According to r²SCAN+U, MgFeRhO4 in P4122 (remark: without LO-TO splitting) has an ω<sub>max</sub>(Γ) of 675 cm^-1.
According to r²SCAN, B<sub>3</sub>ClO<sub>9</sub>Sr<sub>5</sub> in C222<sub>1</sub>, No. 20 (remark: without LO-TO splitting) has an ω<sub>max</sub>(Γ) of 1305 cm^-1.
At the r²SCAN level, SrNb6O16 in Amm2 (remark: has imaginary modes; without LO-TO splitting) shows an ω<sub>max</sub>(Γ) of 873 cm^-1.
According to r²SCAN, the magnesium carbide Mg<sub>2</sub>C<sub>3</sub> in C2/m, No. 12 (remark: without LO-TO splitting) has an ω<sub>max</sub>(Γ) of 1731 cm^-1.
According to r²SCAN+U, O<sub>4</sub>SiU in I4<sub>1</sub>/amd, No. 141 (remark: without LO-TO splitting) has an ω<sub>max</sub>(Γ) of 911 cm^-1.
As measured, BiISe (Pnma) has a highest zone-centre phonon of 181 cm⁻¹ (film, Raman). According to r²SCAN+rVV10, BiISe in Pnma, No. 62 (remark: without LO-TO splitting) has an ω<sub>max</sub>(Γ) of 191 cm^-1.
According to r²SCAN, the calcium ruthenium oxide CaRuO<sub>4</sub> in Pbcn, No. 60 (remark: without LO-TO splitting) has an ω<sub>max</sub>(Γ) of 829 cm^-1.
In the lab, Ni2ScSbO6 (R3) shows a highest zone-centre phonon of 723 cm⁻¹ (polycrystal, unpolarised Raman). At the PBEsol+U level, Ni2ScSbO6 in R3 (remark: without LO-TO splitting) shows an ω<sub>max</sub>(Γ) of 686 cm^-1.
According to r²SCAN, BeZnSi2As4 in I-4 (remark: without LO-TO splitting) has an ω<sub>max</sub>(Γ) of 509 cm^-1.
According to r²SCAN, the cesium sodium hafnium oxide CsNaHfO<sub>3</sub> in Cmcm, No. 63 (remark: without LO-TO splitting) has an ω<sub>max</sub>(Γ) of 716 cm^-1.
At the r²SCAN level, the barium magnesium copper phosphide Ba<sub>3</sub>Mg<sub>2</sub>Cu<sub>2</sub>P<sub>4</sub> in P-3m1, No. 164 (remark: without LO-TO splitting) shows an ω<sub>max</sub>(Γ) of 345 cm^-1.
According to r²SCAN+U, MgO<sub>7</sub>P<sub>2</sub>V in C2, No. 5 (remark: has imaginary modes; without LO-TO splitting) has an ω<sub>max</sub>(Γ) of 1147 cm^-1.
At the r²SCAN level, CuS<sub>2</sub>ScSeSn in Cmcm, No. 63 (remark: has imaginary modes; without LO-TO splitting) shows an ω<sub>max</sub>(Γ) of 298 cm^-1.
At the r²SCAN level, the thallium ytterbium sulfide TlYbS<sub>2</sub> in R-3m, No. 166 (remark: without LO-TO splitting) shows an ω<sub>max</sub>(Γ) of 247 cm^-1.
According to r²SCAN, calcite-type AlBO<sub>3</sub> (remark: without LO-TO splitting) has an ω<sub>max</sub>(Γ) of 1266 cm^-1.
At the r²SCAN level, intermetallic Mn<sub>3</sub>Pt in P-4m2, No. 115 (remark: without LO-TO splitting) shows an ω<sub>max</sub>(Γ) of 253 cm^-1.
According to r²SCAN+rVV10, AgS<sub>2</sub>Te in Pmn2<sub>1</sub>, No. 31 (remark: has imaginary modes; without LO-TO splitting) has an ω<sub>max</sub>(Γ) of 386 cm^-1.
At the r²SCAN level, the barium zirconium fluoride BaZrF<sub>6</sub> in P2<sub>1</sub>/c, No. 14 (remark: without LO-TO splitting) shows an ω<sub>max</sub>(Γ) of 567 cm^-1.
At the r²SCAN+rVV10 level, F<sub>2</sub>MgO<sub>6</sub>S<sub>2</sub> in P-3, No. 147 (remark: without LO-TO splitting) shows an ω<sub>max</sub>(Γ) of 1280 cm^-1.
At the r²SCAN+rVV10 level, As<sub>2</sub>SiSr in I-42d, No. 122 (remark: without LO-TO splitting) shows an ω<sub>max</sub>(Γ) of 407 cm^-1.
At the r²SCAN+U level, CaNiVO(PO4)2 in Pnma (remark: without LO-TO splitting) shows an ω<sub>max</sub>(Γ) of 1217 cm^-1.
According to r²SCAN, Br<sub>2</sub>HgK<sub>2</sub>N<sub>2</sub>O<sub>12</sub> in Pnnm, No. 58 (remark: has imaginary modes; without LO-TO splitting) has an ω<sub>max</sub>(Γ) of 1465 cm^-1.
According to r²SCAN, LaScRuO6 in P312 (remark: has imaginary modes; without LO-TO splitting) has an ω<sub>max</sub>(Γ) of 711 cm^-1.
At the r²SCAN level, C<sub>4</sub>N<sub>6</sub>Ni in P4<sub>2</sub>/mnm, No. 136 (remark: without LO-TO splitting) shows an ω<sub>max</sub>(Γ) of 2348 cm^-1.
At the r²SCAN level, O<sub>4</sub>SZn in F-43m, No. 216 (remark: has imaginary modes; without LO-TO splitting) shows an ω<sub>max</sub>(Γ) of 1173 cm^-1.
According to r²SCAN+U, the barium tantalum vanadium oxide Ba<sub>3</sub>Ta<sub>2</sub>VO<sub>9</sub> in P-3m1, No. 164 (remark: without LO-TO splitting) has an ω<sub>max</sub>(Γ) of 794 cm^-1.
According to r²SCAN, FNb<sub>2</sub>O<sub>7</sub>Ta in Cmmm, No. 65 (remark: has imaginary modes; without LO-TO splitting) has an ω<sub>max</sub>(Γ) of 879 cm^-1.
At the r²SCAN+rVV10 level, As<sub>2</sub>Ge<sub>2</sub>Te<sub>5</sub> in P-3m1, No. 164 (remark: has imaginary modes; without LO-TO splitting) shows an ω<sub>max</sub>(Γ) of 193 cm^-1.
At the r²SCAN+rVV10 level, Ba2TeS in R-3m (remark: without LO-TO splitting) shows an ω<sub>max</sub>(Γ) of 175 cm^-1.
According to r²SCAN, KCO2N3 in P21/c (remark: without LO-TO splitting) has an ω<sub>max</sub>(Γ) of 2241 cm^-1.
At the r²SCAN+U level, CrO<sub>6</sub>SbZr in P4<sub>2</sub>nm, No. 102 (remark: without LO-TO splitting) shows an ω<sub>max</sub>(Γ) of 793 cm^-1.
According to r²SCAN, the rubidium gallium chromium oxide RbGaCr<sub>2</sub>O<sub>8</sub> in C2/m, No. 12 (remark: without LO-TO splitting) has an ω<sub>max</sub>(Γ) of 1038 cm^-1.